Simulation summary

(11-20) Al2NP surface in P3m1, 8.7 Å film; DFT (PBE); valence band maximum below the vacuum level: 5.1 eV
ordered W0.5Mo0.5O3 in Pmn21, 2D sheet, 2 layers; HSE06@PBE; valence band maximum below the vacuum level: 9.3 eV
(1 0 0) LiSbTe2 surface in P-421m, 7.3 Å film; r2SCAN meta-GGA; valence band maximum below the vacuum level: 5.2 eV
(1 1 0) thortveitite-type Sc2Si2O7 surface, 5.1 Å film; DFT (PBEsol); valence band maximum below the vacuum level: 7.0 eV
zinc-blende GaP in F-43m, (110) surface, 9.6 Å film; HSE06@PBE; valence band maximum below the vacuum level: 5.8 eV [expt.: ionisation energy = 6.01 eV ((110) face)]
BiSbSe3 in R3m, 2D sheet, 2 layers; DFT-LDA; valence band maximum below the vacuum level: 5.6 eV
ordered Sc0.5In0.5N, film, in (100) orientation,, about 10 Å thick ({110} on the underlying cubic axes), with Y for the outermost Sc; vdW-DF-cx; valence band maximum below the vacuum level: 3.6 eV
Sn2GeSSe5, sheet; DFT (PBE) (remark: doubtful); valence band maximum below the vacuum level: 5.8 eV